Calculated properties

When an isolated sheet of CrGaBr6 is calculated with PBE, the ionization energy is 6.59 eV.
We ran LAK on orthorhombic SnGe in Fmmm, No. 69 and found that its density of states within about 0.2 eV of the Fermi energy is 0.367 states/eV per atom and its average Fermi velocity is 8.910 10⁵ m/s.
When monoclinic WMo3 in P2/m, No. 10 ((001)-plane biaxial strain: -0.75%) is calculated with EAM (force field), the ΔE vs. the undeformed cell is 2.709 meV atom⁻¹ and the mean in-plane stress (negative in compression) is -3.694 GPa.
When TaMoSn2S8 in Pmm2 (+0.5% biaxial strain in the (010) plane) is calculated with r2SCAN+D3(BJ), the lattice parameter along the a axis is 3.439 Å, the b lattice parameter is 12.01 Å, the lattice constant c is 6.191 Å, the ρ is 5.005 g/cm3, the avg. NN distance rNN is 2.475 Å and the shortest Ta nearest-neighbour distance is 2.467 Å.
When orthorhombic WMo2ReSe8 in Pmm2, No. 25 (fixed WMo2ReS8 cell) is calculated with LDA, the density of states within about 0.4 eV of the Fermi energy is 0.225 states/eV per atom.
We ran PBEsol on monoclinic TaNbO5 in Pm, No. 6 (+2% (001) biaxial strain, out-of-plane dimension fixed) (remark: doubtful) and found that its conduction-band effective mass is 0.45 mₑ.
We ran r2SCAN on cubic Ac2ZnSn in Fm-3m, No. 225 ((001)-plane biaxial strain: +1%) and found that its volume is 32.7 Å3/atom.
We ran PBE on trigonal VSi4C4Sn in P3m1, No. 156 and found that its net magnetic moment μ is 0.21 Bohr magnetons per atom.
When α-quartz silicon dioxide ((0001)-plane biaxial strain: -0.5%) is calculated with Tersoff (force field), the ΔE vs. the undeformed cell is 0.228 meV atom⁻¹ and the mean in-plane stress (negative in compression) is -0.538 GPa.
When rhombohedral Ag3BiS3 in R3c, No. 161 is calculated with r2SCAN, the ρ is 6.547 g/cm3, the avg. NN distance rNN is 2.469 Å, the lattice parameter along the a axis is 11.24 Å, the lattice constant c is 8.748 Å and the avg. NN distance at the Bi site (3 neighbors) is 2.595 Å.
When Ba3HfTi2O9 in Amm2 (+1% uniaxial strain along [001]) is calculated with MACE-MPA-0 (machine-learned potential), the ΔE vs. the undeformed cell is 0.650 meV atom⁻¹ and the axial stress under uniaxial loading (tensile positive) is 1.466 GPa.
We ran PBE0@PBE on orthorhombic Si2N2O (disilicon dinitride oxide) in Cmc2_1, No. 36 and found that its calculated Eg (direct) is 7.258 eV.
We ran PBEsol on AlGa3P4 in P-43m (-1.2% biaxial strain in the (001) plane) and found that its static dielectric constant κ is 12.0.
When rhombohedral Au2In3Ag in R3m, No. 160 is calculated with PET-OMAD-S (machine-learned potential), the K0 is 74 GPa.
When Zr4CoCu in I422 is calculated with MACE-MPA-0 (machine-learned potential), the K0 is 112 GPa.
We ran PBE on Ga2Al2GeO8 in Cm (-0.8% biaxial strain in the (001) plane) and found that its ΔE vs. the undeformed cell is 1.581 meV atom⁻¹ and its mean in-plane stress (negative in compression) is -2.623 GPa.
We ran r2SCAN on rock-salt indium(III) nitride in Fm-3m, No. 225 and found that its Voigt–Reuss–Hill shear modulus is 110.0 GPa, its modulus of elasticity (Hill average) is 275.9 GPa, its second-order elastic constant C11 is 294.4 GPa, its second-order elastic constant C12 is 132.4 GPa and its second-order elastic constant C44 is 135.1 GPa.
We ran PW91 on monoclinic HfZrMo4N6 in C2/m, No. 12 and found that its density of states within about 0.4 eV of the Fermi energy is 0.512 states/eV per atom.
When ZnO in R-3m is calculated with r2SCAN+rVV10, the conduction-band effective mass is 0.21 mₑ. Measurements on ZnO (wurtzite, P63mc) find an electron mass of 0.24 m_e.
We ran PBEsol on rhombohedral Sc2In2GaN5 in R3m, No. 160 and found that its conduction-band effective mass is 0.35 mₑ.
We ran LDA on rhombohedral MgCdTe2 in R-3m, No. 166 and found that its average Fermi velocity is 4.270 10⁵ m/s.
We ran SCAN on W3Mo in C2/m (R-3m order) and found that its density of states within about 0.4 eV of the Fermi energy is 0.479 states/eV per atom.
We ran CHGNet 0.3.0 (machine-learned potential) on an isolated sheet of TaTe2 (tantalum ditelluride) (ε_biax = +3% in plane) (remark: without LO-TO splitting) and found that its highest phonon wavenumber at q = 0 (without LO–TO splitting) is 164 cm^-1.
When tetragonal CdP2 (cadmium diphosphide) in I4_122, No. 98 is calculated with PBEsol, the volume is 21.7 Å3/atom. Experimentally, CdP2 (Pna21) has a volume of 23.07 Å³/atom (diffraction).